compound  symmetry  method  volume [Å³ per atom]  measured
CaZn4O5  Cmc21  DFT-HSE06  13  -
SnClF3  I4_1/a, tetragonal  DFT-r2SCAN  19  -
FeMn2NaO6  P6_3/mcm, hexagonal  r2SCAN+U  13  -
Lu2O2Te  Pnma, orthorhombic  DFT-r2SCAN  19  -
Ti7O9  C2/m  r2SCAN+U  11  -
Ta3CsSe3  P6_3/m, hexagonal  DFT-r2SCAN  28  -
Ga15TcON15  Cm  HSEsol  11  -
TiO2 (titanium dioxide)  P2_1/c, monoclinic  DFT-r2SCAN  10  TiO2 (P42/mnm): volume 10.41 Å³/atom (diffraction)
SrLi2Br4  Imma, orthorhombic  DFT-r2SCAN  29  -
Ir6Sr4O19  I23, cubic  DFT-r2SCAN  14  -
TiZnGa14As16  R3m  DFT-r2SCAN  23  -
Bi3La2Ba2  R-3m, rhombohedral  DFT-r2SCAN  46  -